{"compound": "CsAgCl2", "space_group": "P4/nmm", "lab value": "CsAgCl2 (Cmcm): volume = 29.84 Å³/atom (diffraction)", "method": "r²SCAN", "mean atomic volume [A^3/atom]": 32}
{"compound": "Al7Li", "space_group": "P4/mmm", "method": "PBEsol", "mean atomic volume [A^3/atom]": 16}
{"compound": "HgLi4P2", "space_group": "R-3m", "method": "r2SCAN+rVV10", "mean atomic volume [A^3/atom]": 19}
{"compound": "NbGaSr2O6", "space_group": "I4/mmm", "method": "r2SCAN+rVV10", "mean atomic volume [A^3/atom]": 12}
{"compound": "B3As2PO12", "space_group": "C2", "method": "r²SCAN", "mean atomic volume [A^3/atom]": 10}
{"compound": "RhBiO3", "space_group": "R3c", "method": "r²SCAN", "mean atomic volume [A^3/atom]": 12}
{"compound": "Ca2ThS3", "space_group": "P4/nmm", "method": "r²SCAN", "mean atomic volume [A^3/atom]": 23}
{"compound": "CuLaS2", "space_group": "P2_1/c", "lab value": "volume = 20.70 Å³/atom (diffraction)", "method": "r²SCAN", "mean atomic volume [A^3/atom]": 21}
{"compound": "CaPtP", "space_group": "P-6m2", "method": "r2SCAN+rVV10", "mean atomic volume [A^3/atom]": 20}
{"compound": "Cu8BaAs4", "space_group": "I4/m", "lab value": "volume = 16.69 Å³/atom (diffraction)", "method": "r2SCAN+rVV10", "mean atomic volume [A^3/atom]": 16}
{"compound": "Cs4SnSbF3", "space_group": "P3m1", "method": "rev-vdW-DF2", "mean atomic volume [A^3/atom]": 32}
{"compound": "BiBr", "space_group": "C2/m", "method": "r2SCAN+D4", "mean atomic volume [A^3/atom]": 35}
{"compound": "K", "space_group": "P6_3/mmc", "lab value": "K (Im-3m): volume = 71.77 Å³/atom (66 K, diffraction)", "method": "r2SCAN+rVV10", "mean atomic volume [A^3/atom]": 75}
{"compound": "SrSiO4H2", "space_group": "Fdd2", "method": "r²SCAN", "mean atomic volume [A^3/atom]": 11}
{"compound": "BeOHF", "space_group": "Pna2_1", "method": "r2SCAN+rVV10", "mean atomic volume [A^3/atom]": 8}
{"compound": "LaCoNiAl5", "space_group": "Imm2", "method": "r²SCAN", "mean atomic volume [A^3/atom]": 17}
{"compound": "Ba5Sb2Te5F6", "space_group": "Pm", "method": "rev-vdW-DF2", "mean atomic volume [A^3/atom]": 28}
{"compound": "SrGaH5", "space_group": "Pnma", "method": "r2SCAN+rVV10", "mean atomic volume [A^3/atom]": 12}
{"compound": "TeCl2F2", "space_group": "P-3", "method": "r2SCAN+D4", "mean atomic volume [A^3/atom]": 24}
{"compound": "W2RbSbO8", "space_group": "Cc", "method": "r2SCAN+rVV10", "mean atomic volume [A^3/atom]": 14}
{"compound": "Cu4TeS3", "space_group": "R-3m", "method": "r2SCAN+rVV10", "mean atomic volume [A^3/atom]": 19}
{"compound": "Th2O3Se", "space_group": "P4/nmm", "method": "r2SCAN+rVV10", "mean atomic volume [A^3/atom]": 17}
{"compound": "delafossite InAgO2", "space_group": "R-3m", "lab value": "volume = 14.63 Å³/atom (diffraction)", "method": "HSE06", "mean atomic volume [A^3/atom]": 15}
{"compound": "InOCl", "space_group": "Pmmn", "method": "rev-vdW-DF2", "mean atomic volume [A^3/atom]": 20}